{"formula": "MnWO4", "sg": "P2/c", "xc": "hybrid DFT (HSE06)", "bulk modulus [GPa]": 134, "expt.": "bulk modulus 131 GPa (single crystal, high-pressure single-crystal diffraction of Macavei and Schulz)"}